Calculated properties

## MoCo₂ (Fd3̄m)
r²SCAN+rVV10 results
density of states within about 0.2 eV of the Fermi level: 0.957 states/eV per atom
spin polarisation near the Fermi level: -26.01 %
largest spin moment on one atom: 1.910 μB

## VTaC (R3m)
RPA@r²SCAN results
formation energy: -0.46 eV per atom

## zinc-blende MgSe (F-43m), -1.2% biaxial strain in the (111) plane
DFT (PBEsol) results
energy relative to the unstrained cell: 2.004 meV/atom
mean in-plane stress, positive in tension: -1.009 GPa

## Hf2GeN4 (P-3m1)
DFT (PBEsol) results
lowest optical phonon at the zone centre (negative if imaginary): 73.05 cm⁻¹

## Sn₃Si₂Ge (Imm2), -1% biaxial strain in the (001) plane
DFT (PBEsol) results
remark: without LO-TO splitting
highest zone-center phonon frequency: 385 cm⁻¹

## NiSi2 (Fm-3m), +1% uniaxial strain along [110]
optB88-vdW results
remark: without LO-TO splitting
highest zone-center phonon frequency: 306 cm⁻¹

## Ag2InGaO4 (Pmma)
PET-OMat-S (machine-learned potential) results
shear modulus (Hill average): 35.21 GPa
Young's modulus (Hill average): 95.91 GPa
Poisson's ratio (Hill average): 0.362
longitudinal speed of sound in a polycrystal: 4.849 km/s
transverse speed of sound in a polycrystal: 2.256 km/s
elastic Debye temperature: 314.4 K

## Ba₂BeN₂ (I4/mmm), +1.5% uniaxial strain along [100], other dimensions held
DFT (PBEsol) results
remark: doubtful
mean electronic relative permittivity: 6.698
long-wavelength refractive index (mean over directions): 2.588

## PdPtAuCu₂ (Cm), at 5 GPa
HSE06 hybrid DFT results
calculated band gap: 0.00 eV

## Ti₃Ir₂NiAl₃ (P6̄2m), +1.5% biaxial strain in the (0001) plane
DFT (PBEsol) results
remark: without LO-TO splitting
highest zone-center phonon frequency: 359 cm⁻¹

## La₂Rh₂Ag (P2/m), -2.4% biaxial strain in the (001) plane
HSE12s results
density of states within about 0.2 eV of the Fermi level: 0.477 states/eV per atom

## Cs₂O (Fm3̄m)
DFT-LDA results
calculated band gap: 1.48 eV
measured: Cs2O (R-3m): band gap = 2.0 eV (n-type)

## In4AlP2N3 (Imm2)
r2SCAN meta-GGA results
volume: 18.0 Å³ per atom

## PtRuCuAl (P42/mmc), on the lattice of PtAgCuAl
HISS results
density of states within about 0.2 eV of the Fermi level: 0.670 states/eV per atom

## InGaAsP (P-4m2)
PET-OMat-S (machine-learned potential) results
volume: 25.1 Å³ per atom

## InAlP₂ (I4̄2d), -3% biaxial strain in the (001) plane
PET-OMat-S (machine-learned potential) results
volume: 22.7 Å³ per atom

## GaGe5 (P-6m2)
DFT (PBEsol) results
density of states within about 0.2 eV of the Fermi level: 0.450 states/eV per atom
Drude plasma energy (mean over directions): 11.17 eV
Drude plasma energy (in the basal plane): 11.44 eV
Drude plasma energy (along c): 10.62 eV
resistivity times mean free path, ρλ (mean over directions): 5.558 10⁻¹⁶ Ω m²
resistivity times mean free path, ρλ (in the basal plane): 5.297 10⁻¹⁶ Ω m²

## Lu₄S₄TeSe (C2/m)
WC results
remark: doubtful
hole mass (harmonic mean over directions): 0.618 m_e

## LuSb₂O₄Cl (P4/mmm)
DFT (PBEsol) results
lowest optical phonon at the zone centre (negative if imaginary): 75.10 cm⁻¹

## HfTaNbAu (F-43m)
r2SCAN meta-GGA results
calculated band gap: 0.00 eV

## Hf₂Zr₂C (P4/mmm)
SevenNet-0 (machine-learned potential) results
shear modulus (Hill average): 37.93 GPa
Young's modulus (Hill average): 104.0 GPa
elastic constant C11: 256.1 GPa
elastic constant C12: 84.62 GPa
elastic constant C13: 77.19 GPa
elastic constant C33: 226.2 GPa

## MgTiNi₄ (F4̄3m)
MACE-MPA-0 (machine-learned potential) results
formation energy: -0.32 eV per atom

## SnPb₃Se₃Te (R3m)
GFN1-xTB (tight binding) results
volume: 29.4 Å³ per atom

## Ba₂GeO₄ (Fddd)
DFT (PBEsol) results
remark: doubtful
hole mass (harmonic mean over directions): 2.049 m_e

## PbSb₂O₆ (C2/m), on the lattice of PbV2O6
HSEsol results
calculated band gap: 1.86 eV
measured: unstrained PbSb2O6 (P-31m): band gap = 3.54 eV (powder, UV-vis diffuse reflectance)

## BeCdSi₂As₄ (I4̄)
r2SCAN meta-GGA results
density: 4.635 g/cm³
mean distance to the nearest neighbour: 2.358 Å
lattice constant a: 5.595 Å
lattice constant c: 10.93 Å
mean distance from the Be site to its 4 nearest neighbours: 2.308 Å

## La₆Pb₃O₂ (I4/mmm)
TM results
density of states within about 0.4 eV of the Fermi level: 0.569 states/eV per atom

## VIr (Cmcm)
r2SCAN meta-GGA results
remark: doubtful
resistivity at 300 K: 69.0 μΩ cm

## Hf₂TaNb₅S₁₂ (P1)
DFT-LDA results
mean electron effective mass: 0.53 electron masses

## BaSb₂Al₂O₇ (R32)
AM05 results
calculated smallest direct gap: 3.606 eV

## Al3AsSb2 (I-4m2), -3% uniaxial strain along [001]
r2SCAN meta-GGA results
remark: without LO-TO splitting
highest zone-center phonon frequency: 357 cm⁻¹

## KAlO2 (Pna21), on the lattice of AgAlO2
DD-r²SCANH results
calculated band gap: 8.50 eV